Crystal	Symmetry	System	Theory	Remark	Result	lab value
SiGe	P-6m2	-	DFT (PBEsol)	-	lattice constant a 3.922 Å; lattice constant c 12.86 Å	-
GaNbS2Se2	Pm	two-dimensional crystal, 1 monolayer	DFT-LDA	doubtful	ionization energy 5.61 eV	-
chalcopyrite zinc germanium arsenide	-	neutral V(Zn) defect, supercell of 32 atoms	DFT (PBEsol)	-	mean outward shift of the defect site's first shell of neighbours -0.295 Å; largest shift of a host atom 0.304 Å	-
InBPSb(11-20) surface	P3m1	7.8 Å slab	PBE0@PBE	-	calculated smallest direct gap 2.202 eV	-
ScHO2	Cmc21	sheet, 2 layers	HSEsol	-	electron affinity 0.91 eV	-
normal spinel lithium tetrachlorozincate	-	-	DFT (PBE)	-	volume 20.2 Å³/atom	volume 19.77 Å³/atom (diffraction)
indium gallium phosphide (In2Ga3P5)	Cm	-	PBE0	-	calculated widest gap near the Fermi level 2.498 eV; calculated gap between filled and empty levels 2.498 eV	Ga0.6In0.4P (alloy, F-43m): band gap 1.85 eV (approximate, 30-35 nm film made by In ion implantation into GaP(111) and annealing)
titanium hafnium niobium carbide (TiHf3NbC5)	Cm	neutral Ti(Hf) defect (site 1 of 3), 30-atom supercell, elemental reference states	PET-OMat-S (machine-learned potential)	-	formation energy 0.45 eV	-
vanadium hafnium tantalum carbide (V2HfTa2C5)	Imm2	(010) surface plane, 8.8 Å slab	MACE-MPA-0 (machine-learned potential)	-	surface energy 1.78 J/m2	-
CdCl2-type cobalt chloride	R-3m	two-dimensional crystal, 2L	LAK	-	calculated band gap 1.75 eV	CoCl2 (R-3m): band gap 3.9 eV (film, 1 layer, scanning tunnelling spectroscopy at low temperature)
gallium aluminum antimonide (GaAl2Sb3)	P3m1	(11-20) surface plane, 8.7 Å slab	DFT (PBEsol)	-	surface energy 0.60 J/m2	-
BC8 silicon(001) surface	-	H-terminated 13.3 Å slab	DFT-LDA	-	electron affinity 4.13 eV	-